Computed values

Sr2TaSnO6 (P4/mmm), at 10 GPa by WC => calculated Eg 0.00 eV
cubic double perovskite Sr2ZnMoO6, +2% uniaxial deformation along [001] by HSE03 => calculated Eg 3.12 eV [experiment: unstrained Sr2ZnMoO6 (I4/m): band gap = 2.7 eV (powder, diffuse reflectance)]
trigonal ordered W0.5Mo0.5S1.75Se0.25 (P3m1), external pressure of 2 GPa by GFN1-xTB (tight binding) (remark: doubtful: it relaxed to a cell whose proportions differ from the given one's by over 8%) => calculated Eg 0.81 eV
tetragonal ordered PbTi0.5Hf0.5O3 (I4mm) by HSE06 => calculated Eg 3.79 eV